First-principles data

Within GGA-PBEsol, gallium aluminum nitride (GaAlN₂) in #156 (remark: without LO-TO splitting) is found to have a highest optical phonon frequency at Γ of 767 cm⁻¹. Experimentally, CaS (Fm-3m) has a highest zone-centre phonon of 229 cm⁻¹ (single crystal, infrared reflection). rock-salt CaS in Fm-3m was studied in PET-OMAD-S (machine-learned potential) (remark: without LO-TO splitting), where its highest optical phonon frequency at Γ equals 229 cm⁻¹. Within GGA-PBEsol, InB₃N₄ in #215 (remark: without LO-TO splitting) is found to have a highest optical phonon frequency at Γ of 994 cm⁻¹. Ti2TaC2N in P-3m1 was studied in PET-OMAD-S (machine-learned potential) (remark: without LO-TO splitting), where its highest optical phonon frequency at Γ equals 698 cm⁻¹. Within optB88-vdW, dibarium nitride (Ba₂N) in #166 (under biaxial strain of +1% in the (0001) plane) (remark: without LO-TO splitting) is found to have a highest optical phonon frequency at Γ of 312 cm⁻¹. Within PET-OMAD-S (machine-learned potential), Al₂SbP in #156 (remark: without LO-TO splitting) is found to have a highest optical phonon frequency at Γ of 399 cm⁻¹. hexagonal close-packed yttrium (ε_biax = +1.5% in the (0001) plane, all other strains zero) was studied in PET-OMat-S (machine-learned potential) (remark: without LO-TO splitting), where its highest optical phonon frequency at Γ equals 143 cm⁻¹. Measurements on Mg (P63/mmc) find a highest zone-centre phonon of 7.23 THz (hcp, 290 K, Γ3+ mode, from force-constant fit to measured phonon data). hcp magnesium was studied in r2SCAN meta-GGA (remark: without LO-TO splitting), where its highest optical phonon frequency at Γ equals 264 cm⁻¹. Within GGA-PBEsol, L12 TiRh₃ (remark: without LO-TO splitting) is found to have a highest optical phonon frequency at Γ of 224 cm⁻¹. Experimentally, BeO (bromellite, P63mc) at ambient pressure has a highest zone-centre phonon of 1097 cm⁻¹ (Raman). Within PET-OMAD-S (machine-learned potential), wurtzite BeO in P63mc (at 3 GPa) (remark: without LO-TO splitting) is found to have a highest optical phonon frequency at Γ of 873 cm⁻¹. Ti₄CN₃ in #123 was studied in PET-OMAD-S (machine-learned potential) (remark: without LO-TO splitting), where its highest optical phonon frequency at Γ equals 656 cm⁻¹. indium aluminum nitride (InAlN₂) in #160 was studied in GGA-PBEsol (remark: without LO-TO splitting), where its highest optical phonon frequency at Γ equals 717 cm⁻¹. Experiment gives SrSe (Fm-3m) a zone-centre TO phonon of 141 cm⁻¹. rock-salt strontium selenide was studied in GGA-PBEsol (remark: without LO-TO splitting), where its highest optical phonon frequency at Γ equals 137 cm⁻¹. Within GGA-PBE, VSe in P63/mmc (on the lattice of NiSe) (remark: doubtful; without LO-TO splitting) is found to have a highest optical phonon frequency at Γ of 294 cm⁻¹. Within PET-OMAD-S (machine-learned potential), Cr3Si-type trimolybdenum silicide (remark: without LO-TO splitting) is found to have a highest optical phonon frequency at Γ of 340 cm⁻¹. Within GGA-PBEsol, marcasite iron ditelluride (remark: without LO-TO splitting) is found to have a highest optical phonon frequency at Γ of 281 cm⁻¹. Within PET-OMat-S (machine-learned potential), niobium molybdenum germanide (NbMoGe₄) in #123 (remark: without LO-TO splitting) is found to have a highest optical phonon frequency at Γ of 231 cm⁻¹. Within MACE-MPA-0 (machine-learned potential), hexagonal close-packed lutetium (under biaxial strain of +3% in the (0001) plane) (remark: without LO-TO splitting) is found to have a highest optical phonon frequency at Γ of 66 cm⁻¹. L12 scandium trialuminide was studied in GGA-PBEsol (remark: without LO-TO splitting), where its highest optical phonon frequency at Γ equals 338 cm⁻¹. WSiC₂ in #156 was studied in GGA-PBEsol (remark: without LO-TO splitting), where its highest optical phonon frequency at Γ equals 790 cm⁻¹. Within GGA-PBEsol, A15 V3Sb in Pm-3n (remark: without LO-TO splitting) is found to have a highest optical phonon frequency at Γ of 279 cm⁻¹. Mg₂HgSSe₂ in #119 was studied in GGA-PBEsol (remark: without LO-TO splitting), where its highest optical phonon frequency at Γ equals 318 cm⁻¹. ZrSiC2 in P3m1 was studied in GGA-PBEsol (remark: without LO-TO splitting), where its highest optical phonon frequency at Γ equals 765 cm⁻¹. SiPt in #51 was studied in GGA-PBEsol (remark: without LO-TO splitting), where its highest optical phonon frequency at Γ equals 280 cm⁻¹.